When orthorhombic Ba2BiFeS5 in Pnma, no. 62 is calculated with PBE+U, the unit cell dimension a is 12.260 Å, the unit-cell parameter b is 8.914 Å and the c lattice constant is 9.102 Å. In experiments on it, a = 12.096, b = 8.893, c = 8.824 Å (orthorhombic Pnma, powder, 300 K, synchrotron XRPD Rietveld, on the paper's own axes).

When α-SrTa2O6 is calculated with SCAN, the calculated bandgap energy is 3.89 eV. Measurements on SrTa2O6 (Pnma) find a band gap of 4.4 eV (orthorhombic).